DFT results

Formula & Space group & Case & Method & Remark & Result & measured \\
\hline
LiNbO3-type FeTiO3 & - & (0001)-plane biaxial strain: -0.5% & MACE-MPA-0 (machine-learned potential) & - & ΔE vs. the undeformed cell 0.378 meV per atom; half-trace of the in-plane stress tensor (compression negative) -1.114 GPa & - \\
trigonal Rh3Si2 & P-3m1, #164 & - & r²SCAN & - & a 3.967 angstrom; lattice constant c 5.056 angstrom; mass per unit volume 8.792 g/cm³; avg. NN distance rNN 2.404 angstrom; minimum first-shell coordination distance d_min of Si 2.379 angstrom; longest Si bond length in the first coordination shell 2.655 angstrom & - \\
cubic perovskite CuLaO3 & - & initial symmetry P4/mmm & LDA & - & average volume per atom 11.0 Å^3/atom & CuLaO3 (P4/mmm): volume 11.59 Å³/atom (diffraction) \\
GeSSe & - & sheet, lattice fixed to that of SnSSe & PBE & doubtful & E_vac − E_VBM 6.75 eV & - \\
cubic TiSnBa2O6 & Fm-3m, #225 & - & PBE & - & electron band mass 0.47 m₀ & - \\
CoPb2TeO6 & Fm-3m & - & PBEsol & not the ground state; doubtful: it includes the strain energy of another functional's geometry & enthalpy of formation -1.00 eV atom⁻¹ & - \\
trigonal Al2AsSb & P3m1, #156 & under biaxial strain of -3% in the (0001) plane, other dimensions fixed & r²SCAN & - & lowest optical phonon frequency at Γ (imaginary shown as negative) 35.48 cm-1 & - \\
monoclinic Al3Ga2Sc3N8 & Cm, #8 & - & MACE-MPA-0 (machine-learned potential) & - & average volume per atom 10.0 Å^3/atom & - \\
orthorhombic Ru2SrPbO6 & Imm2, #44 & lattice fixed to that of BaSrRu2O6 & revPBE & - & magnetic moment per atom 0.36 μ_B/atom & - \\
orthorhombic NbFePb2O6 & Pmm2, #25 & ISPIN = 1 & r²SCAN & doubtful: it includes the strain energy of another functional's geometry & E − EFM (reference started ferromagnetic) 1291 meV per Fe atom & - \\
rhombohedral AlGaZn3O6 & R3m, #160 & -1.5% axial strain in the [0001] direction & PBEsol & - & average volume per atom 10.8 Å^3/atom & - \\
PbHg2ZnTe4 & P1 & - & PBEsol & - & average volume per atom 32.1 Å^3/atom & - \\